Simulation summary

crystal  space group  system  method  remark  result  experiment
MnFe2Co3  P4/mmm  -1.2% biaxial strain in the (110) plane  HISS  -  magnetic moment 2.40 μB per atom  -
tetragonal As1 Ca4 Cl1 Se2  No. 139  -  DFT (LDA)  -  bulk modulus 51 GPa  -
monoclinic Bi1 S6 Sb3  No. 8  at p = 1.5 GPa  PET-OMAD-S+D3(BJ) (machine-learned potential)  -  volume 22.5 Å³ per atom  -
rhombohedral Ga7 P5 Sb2  No. 160  -  PET-MAD-S 1.6 (machine-learned potential)  -  elastic stiffness c44 37.71 GPa; polycrystalline Poisson's ratio ν (Hill average) 0.247; HV (empirical estimate) 6.214 GPa; longitudinal acoustic velocity (polycrystalline average) 5.117 km/s; polycrystalline shear wave velocity 2.967 km/s; θD from elastic constants 347.3 K  -
cubic Al1 Co4 Nb1  No. 216  -  DFT (r2SCAN)  -  DOS within ~0.2 eV of EF 1.169 states/eV per atom  -
Zr3N4  Fd-3m  -  DFT (r2SCAN)  -  volume 13.6 Å³ per atom  Zr3N4 (I-43d): volume 10.94 Å³/atom (diffraction)
tetragonal Ni1 Pd4  No. 139  -1% [110] uniaxial strain  MACE-MPA-0 (machine-learned potential)  -  frequency of the lowest Γ-point optical mode (negative values denote imaginary frequencies) 84.26 cm^-1  -
trigonal Au2 Ba1 Ca1 Sb2  No. 164  -  revTPSS  doubtful: it includes the strain energy of another functional's geometry  heat of formation -0.86 eV/atom  -
cubic Cd1 H6 Ir1 Li1  No. 216  -  N12  -  theoretical minimum direct band gap 3.865 eV  -
trigonal Al3 Co1 Cu1 Ni1  No. 156  -0.8% (11-20) biaxial strain  DFT (r2SCAN)  -  length of lattice vector a 4.042 Å; c-axis lattice parameter 4.978 Å; crystallographic density Dx 6.141 g/cm^3; avg. NN distance rNN 2.439 Å; minimum distance from Co to its nearest neighbors 2.454 Å; distance from Co to its farthest first-shell neighbor 2.859 Å  -
trigonal Eu1 Mn2 Sb2  No. 156  -  DFT-PBEsol  doubtful  DOS within ~0.2 eV of EF 1.046 states/eV per atom  -
SiSSe  Ima2  +2% biaxial strain in the (010) plane, other dimensions held  r2SCAN+rVV10  -  strain energy 4.097 meV per atom; average in-plane stress (tensile positive) 1.208 GPa  -
Ba3Lu2O7  I4/mmm  +1% biaxial strain in the (110) plane  DFT (r2SCAN)  -  DOS within ~0.4 eV of EF 0.915 states/eV per atom; strain energy 2.051 meV per atom; average in-plane stress (tensile positive) 1.806 GPa  -
rhombohedral F6 La1 Rh1  No. 148  -  SevenNet-0 (machine-learned potential)  -  bulk modulus 14 GPa  -
tetragonal S1 Sr3 Te2  No. 139  -  DFT-PBEsol  -  static dielectric constant ε0 15.8  -
hexagonal Ag1 Cu1  No. 194  -  DFT-PBEsol  -  frequency of the lowest Γ-point optical mode (negative values denote imaginary frequencies) 92.19 cm^-1  -